Within GGA-PBE, δ2-molybdenum mononitride (+1.5% biaxial strain in the (0001) plane) is found to have a mean atomic volume of 10.3 Å^3/atom. In the lab, unstrained MoN (P63mc) shows a volume of 10.01 Å³/atom (diffraction). Within optB88-vdW, TaWAs2 (space group Pmm2) (-3.6% biaxial strain in the (100) plane) is found to have a mean atomic volume of 16.6 Å^3/atom. Within MACE-MPA-0 (machine-learned potential), YSc₄In₃N₈ (space group Pm, No. 6) is found to have a mean atomic volume of 12.4 Å^3/atom. Within PET-OMat-S (machine-learned potential), LaZrTaO₆ (space group P312, No. 149) is found to have a mean atomic volume of 14.7 Å^3/atom. LiAu₂P₂ (space group I4/mmm, No. 139) was studied in r²SCAN, where its mean atomic volume equals 18.1 Å^3/atom. Within GGA-PBEsol, CaAl₂HfO₆ (space group R32, No. 155) (at 3 GPa) is found to have a mean atomic volume of 9.7 Å^3/atom. Nb2W2SSe7 (space group Pm) (-2% biaxial strain in the (001) plane) was studied in GFN1-xTB (tight binding), where its mean atomic volume equals 17.3 Å^3/atom. HfZrS3O (space group Amm2) was studied in MACE-MPA-0 (machine-learned potential), where its mean atomic volume equals 19.8 Å^3/atom.